Within HSE06, a neutral H interstitial in SrBiBS4 (P-1) (28-atom cell) is found to have a theoretical widest gap near the Fermi level of 2.212 eV and a theoretical gap between filled and empty levels of 0.000 eV. Hf₃Sr₂BaO₉ (P4/mmm) was studied in LAK, where its theoretical widest gap near the Fermi level equals 4.453 eV and its theoretical gap between filled and empty levels equals 4.453 eV. α-quartz GeO₂ was studied in HSE06, where its theoretical widest gap near the Fermi level equals 5.476 eV and its theoretical gap between filled and empty levels equals 5.476 eV. Experiment gives it a band gap of 6.6 eV (hexagonal, quartz type). A bismuth-for-tellurium substitution (next to 6 Li and 3 Na) in LiNaTe (P6̄2m) (1-in-9 replacement) was studied in optB88-vdW+SOC, where its theoretical widest gap near the Fermi level equals 1.501 eV and its theoretical gap between filled and empty levels equals 0.000 eV. Cd₆S₅Se (P1) was studied in LDA, where its theoretical widest gap near the Fermi level equals 0.764 eV and its theoretical gap between filled and empty levels equals 0.764 eV. SnTi₂Sr₃O₉ (P3̄m1) was studied in HISS, where its theoretical widest gap near the Fermi level equals 4.912 eV and its theoretical gap between filled and empty levels equals 4.912 eV. Within r2SCAN, an indium-for-niobium substitution (3-fold site) in hexagonal perovskite Nb₄Ba₅O₁₅ (1-in-4 replacement) is found to have a theoretical widest gap near the Fermi level of 1.676 eV and a theoretical gap between filled and empty levels of 0.000 eV. When undoped Nb4Ba5O15 (layered perovskite, P-3m1) is measured, the band gap is 3.85 eV. Neutral interstitial sulfur in Zn₂CdS₃ (R3m) (supercell of 24 atoms) was studied in HSE06, where its theoretical widest gap near the Fermi level equals 2.285 eV and its theoretical gap between filled and empty levels equals 2.285 eV. Ag₂AsOF₅ (Imm2) was studied in HSE06, where its theoretical widest gap near the Fermi level equals 3.387 eV and its theoretical gap between filled and empty levels equals 3.387 eV. A strontium-for-barium substitution in NbTlBa₂O₆ (R3̄) (1-in-8 replacement) was studied in HSE06, where its theoretical widest gap near the Fermi level equals 3.687 eV and its theoretical gap between filled and empty levels equals 3.687 eV. Within PBEsol, a niobium-for-cadmium substitution in In₂CdO₄ (I4₁/amd) (1-in-4 replacement) is found to have a theoretical widest gap near the Fermi level of 0.804 eV and a theoretical gap between filled and empty levels of 0.000 eV. A vanadium-for-strontium substitution in tetragonal MoSrO₄ (1-in-8 replacement) was studied in vdW-DF-cx (remark: doubtful), where its theoretical widest gap near the Fermi level equals 2.408 eV. S substituting for O (next to 3 Ni) in Ni3ZnO7 (R-3) (1 in 28) was studied in HSE06, where its theoretical widest gap near the Fermi level equals 2.376 eV and its theoretical gap between filled and empty levels equals 2.376 eV. Within DD-r2SCANH, Cr substituting for Y in M-YTaO4 (C2/c) (1 in 4) is found to have a theoretical widest gap near the Fermi level of 5.123 eV, a theoretical gap between filled and empty levels of 5.123 eV, a net spin moment of the cell of 3 μB and a largest spin moment on one atom of 2.900 μB. As measured, undoped YTaO4 (C2/c) has a band gap of 5.0 eV (transmittance). A neutral Sr-on-Tl antisite (site 2 of 2) in BaSrTl2I6 (R3) (30-atom cell) was studied in WC, where its theoretical widest gap near the Fermi level equals 3.114 eV and its theoretical gap between filled and empty levels equals 0.363 eV. Neutral antisite zinc on the magnesium sublattice (site 1 of 2) in ZnSnMg₂O₄ (Pm) (supercell of 32 atoms) was studied in PBE0, where its theoretical widest gap near the Fermi level equals 2.748 eV and its theoretical gap between filled and empty levels equals 2.748 eV. F substituting for O (site 2 of 3) in CsTaP2O8 (C2/m) (1 in 24) was studied in HISS, where its theoretical widest gap near the Fermi level equals 5.070 eV, its theoretical gap between filled and empty levels equals 0.234 eV, its net spin moment of the cell equals 1 μB and its largest spin moment on one atom equals 0.241 μB. Within PBEsol+SOC, ordered Mg₀.₅Cd₀.₅I₂ (R3̄m) is found to have a theoretical widest gap near the Fermi level of 1.987 eV and a theoretical gap between filled and empty levels of 1.987 eV. Within HISS, chalcopyrite CdSnAs2 (I-42d) is found to have a theoretical widest gap near the Fermi level of 0.631 eV and a theoretical gap between filled and empty levels of 0.631 eV. Experimentally, CdSnAs2 (I-42d) has a band gap of 0.26 eV (chalcopyrite, 298 K). Within r2SCAN, neutral antisite sulfur on the selenium sublattice in Pb₇S₅Se₂ (I4/mmm) (supercell of 28 atoms) is found to have a theoretical widest gap near the Fermi level of 0.650 eV and a theoretical gap between filled and empty levels of 0.650 eV. Si substituting for Sb in RbSrSb (P4/nmm) (1 in 8) was studied in HSE06, where its theoretical widest gap near the Fermi level equals 0.837 eV, its theoretical gap between filled and empty levels equals 0.837 eV, its net spin moment of the cell equals 1 μB and its largest spin moment on one atom equals 0.178 μB. Neutral interstitial arsenic in SrAs (Immm) (supercell of 32 atoms) was studied in HSE06, where its theoretical widest gap near the Fermi level equals 0.262 eV and its theoretical gap between filled and empty levels equals 0.000 eV. A neutral silver monovacancy in GaAgBr₂I₂ (P1) (supercell of 30 atoms) was studied in HISS, where its theoretical widest gap near the Fermi level equals 3.940 eV, its theoretical gap between filled and empty levels equals 0.000 eV, its net spin moment of the cell equals 1 μB and its largest spin moment on one atom equals 0.155 μB. Neutral antisite gallium on the indium sublattice (site 1 of 3) in GaIn₃Sc₂N₆ (P3m1) (supercell of 36 atoms) was studied in DD-RSH-CAM, where its theoretical widest gap near the Fermi level equals 2.439 eV and its theoretical gap between filled and empty levels equals 2.439 eV. Within r2SCAN+D3(BJ), In₂Na₂SiS₆ (Cc) is found to have a theoretical widest gap near the Fermi level of 2.874 eV and a theoretical gap between filled and empty levels of 2.874 eV. Measurements on it find a band gap of 3.27 eV (monoclinic). A freestanding sheet of Te₂Se was studied in HSE06, where its theoretical widest gap near the Fermi level equals 1.097 eV and its theoretical gap between filled and empty levels equals 1.097 eV. Zn3SSe2 (Cm) was studied in DD-r2SCANH, where its theoretical widest gap near the Fermi level equals 3.079 eV and its theoretical gap between filled and empty levels equals 3.079 eV. NaAuC2 (P4/mmm) was studied in HSE06, where its theoretical widest gap near the Fermi level equals 2.019 eV and its theoretical gap between filled and empty levels equals 2.019 eV. A vanadium-for-tantalum substitution (site 2 of 2) in orthorhombic Ta₃N₅ (1-in-18 replacement) was studied in HISS+SOC, where its theoretical widest gap near the Fermi level equals 2.743 eV and its theoretical gap between filled and empty levels equals 2.743 eV. ScYO₃ (R3̄) was studied in LC-ωPBE, where its theoretical widest gap near the Fermi level equals 11.77 eV and its theoretical gap between filled and empty levels equals 11.77 eV. In the lab, ScYO3 (phase not stated) shows a band gap of 5.8 eV (film, co-sputtered on Ge). ordered Mg₀.₇₅Zn₀.₂₅O (Cm) was studied in HSE06, where its theoretical widest gap near the Fermi level equals 4.322 eV and its theoretical gap between filled and empty levels equals 4.322 eV. A neutral molybdenum monovacancy (site 3 of 4) in ordered MoS₁.₇₅Te₀.₂₅ (P3m1) (supercell of 36 atoms) was studied in r2SCAN+D3(BJ), where its theoretical widest gap near the Fermi level equals 0.496 eV and its theoretical gap between filled and empty levels equals 0.496 eV.